| compound | space group | system | theory | remark | E_form [eV per atom] | experimental value |
|---|---|---|---|---|---|---|
| S₄Se₂Sn₃ | C2/m | 2D sheet, 1 layer | PBE+D3(BJ) | - | -0.41 | - |
| CGeSi₂ | R3m | - | DFT (PBEsol) | - | 0.30 | - |
| Li₁₅Si₄ | I-43d | - | DFT (PBEsol) | - | -0.24 | formation enthalpy -437 kJ/mol (powder, 298 K) |
| MoSe₂ (molybdenum diselenide) | P2₁/m | 2D sheet, 1 layer | SevenNet-0+D3(BJ) (machine-learned potential) | doubtful | -0.62 | - |
| Hf2Ti6C5 | R-3m | - | r2SCAN meta-GGA | - | -0.89 | - |
| Ge₂PbSSe₃Sn | Cm | - | PET-OMat-S (machine-learned potential) | doubtful: it includes the strain energy of another functional's geometry | -0.34 | - |
| Cs2Pb2Cl3Br3 | Amm2 | - | DFT-LDA | doubtful: it includes the strain energy of another functional's geometry | -1.57 | - |
| ordered Mg₀.₅Hg₀.₅I₂ | P2₁/m | 2D sheet, 1 layer | PBEsol+D3(BJ) | doubtful: it includes the strain energy of another functional's geometry | -0.88 | - |
| AsKSn | P6₃mc | - | PET-MAD-S 1.6 (machine-learned potential) | - | -0.51 | - |
| AgCoSb₂Y₂ | R3m | - | DFT (PBEsol) | - | -0.71 | - |
| GeSb₂Se₂Te₂ | R3m | 2D sheet, 1 layer | DFT (PBEsol) | doubtful: it includes the strain energy of another functional's geometry | -0.12 | - |
| Ta4InTe4Se4 | F-43m | - | DFT (PBE) | - | -0.55 | - |
| BiCu₃Sn₂ | P-3m1 | - | DFT (PBE) | - | 0.03 | - |
| HfZrGeSiO8 | I-4 | - | DFT (PBEsol) | doubtful: it includes the strain energy of another functional's geometry | -2.90 | - |
| WMoN | P2/m | - | DFT (PBE) | - | -0.17 | - |
| CN₃Zr₄ | Cmmm | - | r2SCAN meta-GGA | - | -1.76 | - |
| chalcopyrite CuGaSe2 | I-42d | - | PBE+D3(BJ) | doubtful: it includes the strain energy of another functional's geometry | -0.45 | formation enthalpy -316.6 kJ/mol |
| Na4SnO3 | Cc | - | DFT (PBEsol) | - | -1.44 | - |
| ordered Ge₀.₂₅Si₀.₇₅ | P3m1 | - | MACE-MPA-0 (machine-learned potential) | - | 0.01 | - |
| Al₃AsIn₂Sb₄ | R3m | - | MACE-MPA-0 (machine-learned potential) | - | -0.15 | - |
| Al₃GeMo₃Si₂ | C2 | - | DFT (PBEsol) | - | -0.41 | - |
| karelianite (vanadium trioxide) | - | - | RPBE | doubtful: it includes the strain energy of another functional's geometry | -2.08 | formation enthalpy -296 kcal/mol (298 K) |
| MgZnSiGeO6 | R3 | - | DFT (PBE) | - | -2.13 | - |
| Sb4Se3S3 | P2/m | - | optB88-vdW | - | -0.36 | - |